DFT results

CdSc2SnO6 [R3], on the lattice of MgSc2SnO6 by SevenNet-l3i5 (machine-learned potential) -> B_0 210 GPa
AuScTe2 [I-42d] by r²SCAN -> mean atomic volume 33.1 Å³ per atom
ordered W0.5Mo0.5S0.5Se1.5 [P21/m] by r²SCAN+D3(BJ) -> mean atomic volume 19.9 Å³ per atom
tin [Pm-3m] by rSCAN -> mean atomic volume 28.7 Å³ per atom; vs expt.: Sn (I41/amd): volume 27.06 Å³/atom (298 K, diffraction)
CFN [Pmmn] by r²SCAN+D3(BJ) (remark: without LO-TO splitting) -> top zone-centre optical mode 2371 cm⁻¹
Pb3Zn2STe4 [R3m], at 6 GPa by optPBE-vdW -> mean atomic volume 26.5 Å³ per atom
MnS [P63mc], on the lattice of MgS by HSE12s -> computed bandgap 2.49 eV
Sr2GaSiP [P21/m] by HSEsol -> computed smallest direct gap 0.998 eV
BaSr3La2O6 [C2] by SevenNet-l3i5 (machine-learned potential) -> E_f -2.65 eV/atom
PuZn2 [P6/mmm] by GGA-PBEsol -> minimum optical phonon frequency ω_min at the Γ point (imaginary modes negative) 112.5 cm⁻¹
NaAgCdSeS [P3m1] by M06 -> computed smallest direct gap 1.529 eV
C6H10N2O4 [Ibam], at 6 GPa by HSE06+D3 -> lattice parameter a 8.063 Å, b 11.93 Å, c 6.277 Å, density 1.916 g/cm^3, average nearest-neighbor distance 1.121 Å, shortest O–neighbor distance in the first coordination shell 1.254 Å; vs expt.: C6H10N2O4 (Ibam): a = 8.251, b = 12.409, c = 7.026 Å (293 K, diffraction, on the paper's own axes)
Ti2Pt2S3Se5 [Pm] by rev-vdW-DF2 -> E_f -0.81 eV/atom
NbV2P [Cmcm], -2% biaxial strain in the (001) plane by PET-OMat-S (machine-learned potential) -> mean atomic volume 13.9 Å³ per atom
HfMn2AsP [P4/nmm] by MACE-MPA-0 (machine-learned potential) -> mean atomic volume 14.2 Å³ per atom
ordered FeCoPd2As1.5P0.5 [Fmm2], +2.4% shear strain between [010] and [001] by GGA-PBEsol -> near-Fermi-level density of states (DOS, window half-width ≈ 0.4 eV) 0.843 states/eV per atom, total energy per atom referenced to zero strain 0.687 meV atom⁻¹, shear component of the stress tensor 0.721 GPa
Ti2Pt2InSb [I-42d] by HSE -> mean atomic volume 19.5 Å³ per atom
ZrIrPb [P-62m] by GGA-PBEsol -> mean atomic volume 19.7 Å³ per atom
α-cesium tetraiodocadmate [P21/m] by GGA-PBEsol -> lattice parameter a 7.867 Å, b 8.292 Å, c 10.85 Å, density 4.421 g/cm^3, average nearest-neighbor distance 3.066 Å, ∠(a, c) of the conventional cell 110.0 deg; vs expt.: a = 7.827, b = 8.397, c = 11.05 Å (diffraction, on the paper's own axes)
GeZr3SnO10 [R3m] by HSE -> computed bandgap 2.98 eV
ordered Mg0.4Cd0.4Zn0.2S [P1], P1 order with 50% unlike pairs by r²SCAN -> mean atomic volume 23.0 Å³ per atom
SrCu2GeSb2 [P-3m1], on the lattice of SrCu2SnSb2 by GGA-PBEsol -> C33 33.74 GPa, C44 17.53 GPa, Poisson's ratio (Voigt–Reuss–Hill average) 0.329, speed of sound (longitudinal, polycrystalline) 3.203 km/s, shear sound speed (polycrystalline) 1.616 km/s, Debye temperature from elastic wave velocities 187.3 K
BaIrPb [P4/nmm] by r²SCAN+SOC -> near-Fermi-level density of states (DOS, window half-width ≈ 0.2 eV) 0.699 states/eV per atom
NbCo4Mo5 [P4/mmm], on the lattice of NbW4Mo5 by GGA-PBEsol -> magnetic moment per atom 0.84 μB per atom
C16H4Br4N4 [P-1], +2.4% biaxial strain in the (100) plane by r²SCAN+D3(BJ) -> computed bandgap 1.70 eV
Pd7Cd [Fm-3m] by GFN1-xTB (tight binding) (remark: without LO-TO splitting) -> top zone-centre optical mode 189 cm⁻¹
GdNbO4 [C2/c], +1% biaxial strain in the (001) plane by r²SCAN -> mean atomic volume 12.8 Å³ per atom
Ba6W3O14 [P3] by GGA-PBEsol (remark: doubtful: it relaxed to a cell whose proportions differ from the given one's by over 8%) -> near-Fermi-level density of states (DOS, window half-width ≈ 0.4 eV) 0.627 states/eV per atom
Zr4C3P [R-3m] by GGA-PBEsol -> C33 369.3 GPa, C44 168.5 GPa, Poisson's ratio (Voigt–Reuss–Hill average) 0.214, speed of sound (longitudinal, polycrystalline) 7.903 km/s, shear sound speed (polycrystalline) 4.768 km/s, Debye temperature from elastic wave velocities 651.7 K
Pb2TeSe6 [P-31m] by HSE06+D3(BJ) (remark: doubtful: it includes the strain energy of another functional's geometry) -> E_f -0.02 eV/atom
BaScCuSe3 [Cmcm] by GGA-PBEsol -> hole conductivity effective mass (directional harmonic mean) 0.380 m_0
Hf4Zn2Cd5 [P2/m] by GGA-PBEsol -> computed bandgap 0.00 eV